Computed values

- Ca2Cu (Pnma): r²SCAN+rVV10 (remark: another defect is cheaper) E_form of the lowest-energy stoichiometric antisite pair 2.85 eV
- ScVGe (I4/mmm): GGA-PBEsol bulk modulus B0 120 GPa
- Pd3Bi2S2 (I213): r²SCAN mean atomic volume 21 Å^3/atom
- Ag2FeSnSe4(101) slab (I-4): r²SCAN surface formation energy 0.3 J/m^2
- HfZn (Pm-3m): r²SCAN+rVV10 bulk modulus B0 130 GPa
- Pb7In16TiO40(101) slab (Fmm2): r²SCAN surface formation energy 0.8 J/m^2
- Mg3Ta2Al18 (Fd-3m): r²SCAN mean atomic volume 17 Å^3/atom
- K2HgO2 (I4/mmm): r²SCAN+rVV10 mean atomic volume 21 Å^3/atom; vs lab value: volume 21.47 Å³/atom (diffraction)
- orthorhombic SnWO4: QSGW calculated band gap 3.0 eV; vs lab value: band gap 1.7 eV (α (orthorhombic), indirect, approximate)
- SrZrGeO5 (C2/c): r²SCAN+rVV10 G 38 GPa, Young modulus 102 GPa
- Cs2LiScCl6 (Fm-3m): a search for hops corrected in HSE06 (with a learned potential, which alone relaxed some or all structures) HSE06 migration energy for vacancy-mediated Cl diffusion along the most favorable pathway 0.78 eV
- Fe5Co6Al (Immm): r²SCAN E_form of the lowest-energy stoichiometric antisite pair -0.06 eV